Computed values

crystal	symmetry	case	method	result	lab value
ZnTe	F-43m	at 1 GPa	LAK	volume 30 Å³ per atom	ZnTe (F-43m) at ambient pressure: volume = 28.08 Å³/atom (diffraction)
LiCd2P2	I4/mmm	-	r2SCAN+rVV10	computed band gap 0.0 eV	-
ScInN2	P4/mmm	-	PBE	bulk modulus 178 GPa	-
zinc-blende ZnS	F-43m	-3% biaxial strain in the (001) plane	PET-OMat-S (machine-learned potential)	volume 20 Å³ per atom	unstrained ZnS (F-43m): volume = 19.84 Å³/atom (diffraction)